First-principles data

## rock-salt MnO, start: r²SCAN
G₀W₀@r2SCAN results
band gap by G0W0 from r2SCAN: 2.76 eV
least direct gap within one spin by G0W0 from r2SCAN: 3.25 eV
splitting of the conduction edge between the spins by G0W0 from r2SCAN: 0.00 eV
splitting of the valence edge between the spins by G0W0 from r2SCAN: 0.00 eV
lab value: band gap 4.1 eV (powder, O K-edge x-ray emission and absorption)

## TaFeO4 (No. 109), start: r²SCAN
G₀W₀@r2SCAN results
band gap by G0W0 from r2SCAN: 2.78 eV
least direct gap within one spin by G0W0 from r2SCAN: 3.00 eV
splitting of the conduction edge between the spins by G0W0 from r2SCAN: 0.00 eV
splitting of the valence edge between the spins by G0W0 from r2SCAN: 0.00 eV

## CrSbO4 (I41md), start: r²SCAN
G₀W₀@r2SCAN results
band gap by G0W0 from r2SCAN: 2.22 eV
least direct gap within one spin by G0W0 from r2SCAN: 2.71 eV
splitting of the conduction edge between the spins by G0W0 from r2SCAN: 0.00 eV
splitting of the valence edge between the spins by G0W0 from r2SCAN: 0.00 eV

## CoMnO3 (R-3), start: r²SCAN
G₀W₀@r2SCAN results
band gap by G0W0 from r2SCAN: 1.17 eV
least direct gap within one spin by G0W0 from r2SCAN: 1.20 eV
splitting of the conduction edge between the spins by G0W0 from r2SCAN: 0.33 eV
splitting of the valence edge between the spins by G0W0 from r2SCAN: 1.12 eV